monoclinic Sc4N2S3 in C2/m by r2SCAN => electronic dielectric constant 6.93, minimum optical phonon frequency at q = 0 134 cm^-1, wavenumber of the highest vibrational mode at the Brillouin zone center with TO–LO splitting 794 cm^-1
tetragonal ordered Rb0.5K1.5O in P-4m2 by r2SCAN => electronic dielectric constant 3.02, minimum optical phonon frequency at q = 0 47 cm^-1, wavenumber of the highest vibrational mode at the Brillouin zone center with TO–LO splitting 340 cm^-1
Ra2LuNbO6 in Fm-3m by r2SCAN => electronic dielectric constant 4.58, minimum optical phonon frequency at q = 0 90 cm^-1, wavenumber of the highest vibrational mode at the Brillouin zone center with TO–LO splitting 771 cm^-1
rhombohedral Al3AsO6 in R-3 by r2SCAN => electronic dielectric constant 3.18
LiNiF3 in R3c by PBE+U => electronic dielectric constant 2.38, minimum optical phonon frequency at q = 0 142 cm^-1, wavenumber of the highest vibrational mode at the Brillouin zone center with TO–LO splitting 554 cm^-1
BN in R3m by r2SCAN => electronic dielectric constant 4.46, minimum optical phonon frequency at q = 0 293 cm^-1, wavenumber of the highest vibrational mode at the Brillouin zone center with TO–LO splitting 1300 cm^-1; vs measured: BN (F-43m): electronic permittivity = 4.5
CuAu3S2 in P-1 by r2SCAN => electronic dielectric constant 8.04, minimum optical phonon frequency at q = 0 20 cm^-1, wavenumber of the highest vibrational mode at the Brillouin zone center with TO–LO splitting 409 cm^-1
trigonal strontium tantalum oxide (Sr4Ta2O9) in P321 by HSE06 => electronic dielectric constant 3.53, minimum optical phonon frequency at q = 0 69 cm^-1, wavenumber of the highest vibrational mode at the Brillouin zone center with TO–LO splitting 838 cm^-1
tetragonal LiLaC2N4 in I4/mcm by r2SCAN => electronic dielectric constant 4.14, minimum optical phonon frequency at q = 0 97 cm^-1, wavenumber of the highest vibrational mode at the Brillouin zone center with TO–LO splitting 2229 cm^-1
orthorhombic CmBO3 in Pnma by PBE+U => electronic dielectric constant 3.92, minimum optical phonon frequency at q = 0 -28 cm^-1, wavenumber of the highest vibrational mode at the Brillouin zone center with TO–LO splitting 1365 cm^-1
monoclinic ordered Cs0.25Li0.75N3 in C2 by r2SCAN => electronic dielectric constant 2.50, minimum optical phonon frequency at q = 0 19 cm^-1, wavenumber of the highest vibrational mode at the Brillouin zone center with TO–LO splitting 2254 cm^-1
hexagonal RhTeCl in P6_3/mmc by r2SCAN => electronic dielectric constant 9.01